Crystal; Symmetry; System; Functional; Remark; Calculated band gap [eV]; measured
Cu4O3; I41/amd; on the r2SCAN structure; HSE; -; 2.53; Cu4O3 (paramelaconite, I41/amd): optical gap = 1.75 eV (298 K, approximate, sputtered film, direct allowed transition assumed, Tauc plot)
FeO; Fm-3m; on the r2SCAN+U structure; G0W0@r2SCAN+U with spin-orbit coupling; -; 1.91; -
rutile magnesium fluoride; -; on the r2SCAN structure; HSE; -; 9.44; band gap = 12.2 eV
2MC-Sb₅O₇I; -; on the r2SCAN+rVV10 structure; LC-ωPBE; -; 8.39; optical gap = 3.3 eV (2MC, single crystal, 298 K, optical absorption edge)
rock-salt BaTe; Fm-3m; -; BEEF-vdW; -; 1.80; -
zinc-blende GaAs; F-43m; -; rVV10; -; 0.00; band gap = 1.43 eV (sphalerite, at Γ)
Sm4GaSbS9; Aea2; on the r2SCAN structure; LC-ωPBE; 4f levels left out; 7.89; band gap = 2.23 eV (orthorhombic)
tetragonal RbSn₂Br₅; I4/mcm; on the r2SCAN+rVV10 structure; DD-RSH-CAM with spin-orbit coupling; -; 3.66; optical gap = 3.2 eV (powder, optical spectroscopy)
α-Al2O3; R-3c; -; r²SCAN; -; 7.14; band gap = 9.0 eV (sapphire)
calcite-type cobalt carbonate; -; -; r2SCANh; -; 3.34; -
NaCl-type gadolinium nitride; -; -; r2SCAN+D4; -; 0.00; GdN (Fm-3m): band gap = 0.95 eV (film, 95 nm, optical absorption)
orthorhombic Cu₂ZnSiS₄ (copper zinc silicon sulfide); Pmn2₁; on the r2SCAN structure; DD-RSH-CAM with spin-orbit coupling; -; 3.29; band gap = 3.04 eV (orthorhombic, wurtzite-derived)
monoclinic Pb₅S₂I₆; C2/m; on the r2SCAN+rVV10 structure; DD-RSH-CAM with spin-orbit coupling; -; 2.26; optical gap = 2.0 eV (approximate value, reflection spectra)
spinel mercury chromium selenide; -; -; rev-vdW-DF2; -; 0.00; band gap = 0.8 eV (295 K, optical absorption edge)
Bi3(TeO6)(BO3); P63; on the r2SCAN structure; G0W0@PBE; -; 4.27; -
FePS3; C2/m; on the r2SCAN+rVV10 structure; PBEsol with its own U and V; -; 2.32; -
orthorhombic CsDyCdSe₃; Cmcm; -; r2SCAN+rVV10; 4f levels left out; 2.63; band gap = 2.51 eV (single crystal, (001) face)
monoclinic Cs₂ZnGe₃S₈; P2₁/c; on the r2SCAN+rVV10 structure; HSE; it relaxed far from the starting structure; 3.21; Cs2ZnGe3S8 (phase not stated): band gap = 3.32 eV
monoclinic RbInS₂; C2/c; on the r2SCAN+rVV10 structure; G0W0@r2SCAN, plus r2SCAN's shift by spin-orbit coupling; -; 3.93; -
thorianite (thoria); -; on the r2SCAN structure; G0W0@r2SCAN, plus r2SCAN's shift by spin-orbit coupling; -; 6.84; band gap = 5.4 eV (fluorite (cubic), single crystal, spectroscopic ellipsometry)
wadeite-type potassium tetrasilicate; -; -; r2SCAN+D3; -; 5.65; -
cubic OsTe₂ (osmium ditelluride); Pa-3; on the HSE06 structure; r2SCAN with spin-orbit coupling; -; 0.00; -
tetragonal FeSb₂O₄; P4₂/mbc; -; r2SCAN+rVV10, corrected for spin-orbit coupling; -; 0.08; -
HoNiSb; F-43m; -; r2SCAN+rVV10; 4f levels left out; 0.40; band gap = 0.15 eV (thermal activation gap)